Simulation summary

Compound; Symmetry; System; measured; Theory; Result
lanthanum iodide; Cmcm; -; band gap = 3.3 eV; HSE06+D3(BJ); computed electronic band gap 2.42 eV
As4Ga2In5Sb3; R3m; -1.2% uniaxial strain along [0001]; -; r²SCAN; "E(ε) − E(0) 1.236 meV/atom; uniaxial stress (tension positive) -1.113 GPa"
HgAlSBr; P3m1; -; -; DFT-LDA; E_form -0.90 eV/atom
GaHfRh6; P4/mmm; -; -; HSE03; N(E) within ~0.2 eV of EF 0.515 states/eV per atom